Calculations on monoclinic Sn2SSe3 [C2, monoclinic] with PBE (remark: doubtful: it includes the strain energy of another functional's geometry) yield an energy of formation of -0.30 eV/atom.
With PBEsol, we obtain for trigonal CaH12O6Br2 [P321, trigonal] (-0.5% uniaxial strain along [0001]) a mean electron mass of 0.40 m_e.
With LDA, we obtain for diamond cubic silicon [Fd-3m, cubic] a volume of 19.6 Å³/atom. Experiment gives Si (Fd-3m) a volume of 20.02 Å³/atom (300 K, diffraction).
With PBEsol, we obtain for tetragonal Ba6SiGeO10 [I-42m, tetragonal] (-0.5% biaxial strain in the (110) plane) an energy relative to the unstrained cell of 0.408 meV/atom and a mean in-plane stress, positive in tension of -0.745 GPa.